First-principles data

Within r2SCAN+SOC, Nb8Si (I4/mmm, #139) is found to have a volume of 17.5 Å³/atom. Within LDA, B11 TiAu is found to have a density of states within about 0.2 eV of the Fermi level of 0.533 states/eV per atom and a mean Fermi velocity of 3.927 10⁵ m/s. Within PBEsol, Rb3TaTe4 (I-43m, #217) ((001) in-plane biaxial strain of +1.2%) is found to have a mean electron effective mass of 0.78 m_e. Within PET-OMat-S (machine-learned potential), Au3NbS2Se2 (Cmm2, #35) is found to have a lowest optical phonon at the zone centre (negative if imaginary) of 24.62 cm⁻¹. C4H12F4O2S2Sn2 (P-1, #2) was studied in rVV10, where its formation energy equals -0.81 eV/atom. Within r2SCAN, InSb (Cmcm, #63) ((010) in-plane biaxial strain of -1%) is found to have a volume of 28.3 Å³/atom. In the lab, unstrained InSb (F-43m) shows a volume of 34.12 Å³/atom (diffraction). Within LAK, Na2TlSbO4 (I-42m, #121) is found to have a volume of 17.0 Å³/atom. Cr3GaC2 (P6_3/mmc, #194) was studied in GAM, where its formation energy equals 0.24 eV/atom. Lu2AlNbO7 (Cm, #8) was studied in HSE06@PBE, where its computed smallest direct gap equals 6.350 eV. Within optB88-vdW, Au3In4Sn (P4mm, #99) is found to have a formation energy of -0.06 eV/atom. AlBN2 (P3m1, #156) ((0001) in-plane biaxial strain of -0.75%) was studied in GW (G₀W₀@PBE), where its computed smallest direct gap equals 6.728 eV. Pb4Zn2N2AsP (Pm, #6) was studied in HSE06, where its volume equals 23.3 Å³/atom.